PBEsol run on TaNbN2 (Imm2, no. 44), (001)-plane biaxial strain: +1.5% finished: V/N = 11 Å^3/atom
PBE+D3(BJ) run on TiSnSe3Te (P3m1, no. 156) finished: V/N = 25 Å^3/atom
MACE-MPA-0 (machine-learned potential) run on TiScO3 (R3c, no. 161) finished: V/N = 11 Å^3/atom
PBEsol run on double perovskite Cs2AgInF6 (Fm-3m, no. 225) finished: V/N = 18 Å^3/atom
MACE-MPA-0+D3(BJ) (machine-learned potential) run on Sn3ZrSe8 (P-3m1, no. 164) finished: V/N = 25 Å^3/atom
PET-OMAD-S+D3(BJ) (machine-learned potential) run on In4Se3S (P3m1) finished: V/N = 27 Å^3/atom
PBE run on HfTiO4 (C2/m), +1.5% uniaxial strain along [010] finished: V/N = 13 Å^3/atom
LDA run on AgAl (Fd-3m, no. 227) finished: V/N = 16 Å^3/atom [experiment: AgAl (R-3m): volume 17.18 Å³/atom (diffraction)]
GFN1-xTB (tight binding) run on WC-type VN (P-6m2) finished: V/N = 8 Å^3/atom [experiment: VN (Fm-3m): volume 8.79 Å³/atom (diffraction)]
r2SCAN+D3(BJ) run on W2SeTe3 (P-3m1, no. 164), under 4 GPa pressure finished: V/N = 22 Å^3/atom
PET-OMAD-S (machine-learned potential) run on Pd3In (Pm-3m, no. 221) finished: V/N = 16 Å^3/atom
PBEsol run on β-CuBr (P63mc) finished: V/N = 22 Å^3/atom [experiment: volume 23.77 Å³/atom (diffraction)]